{"compound": "FeMo6Se8", "space_group": "R-3, rhombohedral", "method": "PBEsol", "formation energy per atom [eV atom⁻¹]": -0.44}
{"compound": "CeAlSn", "space_group": "I41md", "system": "-2.4% biaxial strain in the (001) plane, other dimensions held", "method": "PET-OMat-S (machine-learned potential)", "E_strain [meV per atom]": 11.47, "avg. in-plane stress (+ = tension) [GPa]": -3.188}
{"compound": "Mg8S5Se3", "space_group": "P3m1", "method": "PBEsol", "directionally averaged hole effective mass (harmonic mean) [m₀]": 0.735}
{"compound": "Ag3Bi2Rb3", "space_group": "P-6m2, hexagonal", "system": "cell parameters taken from K3Ag3Bi2", "method": "PBE", "electronic density of states near the Fermi level (within about 0.2 eV) [states/eV per atom]": 0.170}
{"compound": "rock-salt SrTe", "space_group": "Fm-3m, cubic", "system": "(001) biaxial strain, ε = +0.8%", "method": "HSE06@PBE", "computed bandgap energy [eV]": 2.42, "observed": "unstrained SrTe (Fm-3m): smallest direct gap = 3.6 eV (optical spectroscopy)"}
{"compound": "ordered In0.5Ga0.5P0.5As0.5", "space_group": "Pmm2, orthorhombic", "method": "LDA", "computed bandgap energy [eV]": 0.32}
{"compound": "Mg2SbBr", "space_group": "P-6m2", "method": "PBEsol", "remark": "doubtful: the gap is so narrow that the bands may be inverted", "electron band mass [m₀]": 0.18}
{"compound": "Bi2Na", "space_group": "Fd-3m, cubic", "method": "r2SCAN+D3(BJ)", "remark": "doubtful", "electronic density of states near the Fermi level (within about 0.2 eV) [states/eV per atom]": 0.571}
{"compound": "BaGa2O6Zr", "space_group": "P4/mmm, tetragonal", "method": "r2SCAN", "volume [Å³/atom]": 11.4}
{"compound": "ordered Si1.5Ge0.5C", "space_group": "I-4m2, tetragonal", "method": "r2SCAN", "formation energy per atom [eV atom⁻¹]": 0.28}
{"compound": "1T-HfSe2", "method": "rev-vdW-DF2", "volume [Å³/atom]": 25.2}
{"compound": "ordered W0.5Mo0.5Te2", "space_group": "P-6m2, hexagonal", "method": "GW (G₀W₀@LDA)", "computed minimum vertical band gap [eV]": 1.321}
{"compound": "Ga3N6Sc2Y", "space_group": "P3m1, trigonal", "method": "PBEsol", "volume [Å³/atom]": 10.8}
{"compound": "HfTi2IrSi4", "space_group": "Pm", "system": "-1.2% biaxial strain in the (001) plane", "method": "PBE", "electronic density of states near the Fermi level (within about 0.2 eV) [states/eV per atom]": 0.502, "E_strain [meV per atom]": 2.908, "avg. in-plane stress (+ = tension) [GPa]": -2.439}
{"compound": "Li8O6Ti", "space_group": "P63cm, hexagonal", "system": "cell parameters taken from Li8SiO6", "method": "PBEsol", "computed bandgap energy [eV]": 4.14}
{"compound": "HfMoN2", "space_group": "P-6m2, hexagonal", "method": "PET-OMat-S (machine-learned potential)", "remark": "without LO-TO splitting", "highest Γ-point phonon frequency [1/cm]": 578}
{"compound": "BiSbSe2Te", "system": "sheet, +2% biaxial strain in its plane", "method": "r2SCAN", "remark": "without LO-TO splitting", "highest Γ-point phonon frequency [1/cm]": 177}
{"compound": "2H-I2Pb", "space_group": "P-3m1, trigonal", "system": "(0001) biaxial strain, ε = -3%", "method": "GW (G₀W₀@PBE)", "computed bandgap energy [eV]": 3.13, "observed": "unstrained I2Pb (P-3m1): band gap = 2.4 eV"}
{"compound": "ordered Sn0.5Ge0.25Si0.25O2", "space_group": "Cmm2, orthorhombic", "system": "uniaxial strain ∥ [001]: -1.5%", "method": "SevenNet-0 (machine-learned potential)", "E_strain [meV per atom]": 2.565, "σ (uniaxial, tension positive) [GPa]": -5.194}
{"compound": "KLaO4W", "space_group": "I4mm, tetragonal", "method": "MACE-MPA-0 (machine-learned potential)", "volume [Å³/atom]": 14.9}
{"compound": "CdCoTe2", "space_group": "R3m, rhombohedral", "method": "LDA", "remark": "not the ground state", "formation energy per atom [eV atom⁻¹]": 0.19}
{"compound": "TiWS2Te2", "space_group": "P3m1", "method": "rev-vdW-DF2", "electronic density of states near the Fermi level (within about 0.2 eV) [states/eV per atom]": 0.487}
{"compound": "ordered Zr0.5Ti0.5N", "space_group": "P4/mmm, tetragonal", "method": "MS2", "volume [Å³/atom]": 10.9}
{"compound": "ordered CdSe0.5Te0.5", "space_group": "P3m1, trigonal", "system": "+1.6% (0001) biaxial strain, out-of-plane dimension fixed", "method": "PET-OMat-S (machine-learned potential)", "remark": "without LO-TO splitting", "highest Γ-point phonon frequency [1/cm]": 156}